Calculated properties

Task: estimate the r²SCAN+D3(BJ) result for the MgOSc2(11-20) surface [R3m, rhombohedral] (4.8 Å slab).
Answer: work function Φ 3.26 eV

Q: What does r²SCAN+rVV10 give for silver tricyanomethanide [Ima2, orthorhombic]?
A: The unit-cell parameter a is 7.866 Å and the c is 6.378 Å.
When it is measured, a = 8.064, b = 9.777, c = 6.279 Å (single crystal, 100 K, single-crystal X-ray diffraction, on the paper's own axes).

Task: estimate the HSE06 result for a substitutional manganese impurity at the scandium site (site 2 of 5) in InN7Sc5Y [R3m, rhombohedral] (sublattice concentration 1/15).
Answer: calculated energy of the lowest unoccupied state relative to the highest occupied state 1.180 eV, total spin magnetic moment of the cell 4 μ_B and largest on-site spin moment 3.729 μ_B

Q: What does LDA give for Ag4Br4SSr4Te3 [I4mm, tetragonal]?
A: The calculated electronic band gap is 0.83 eV.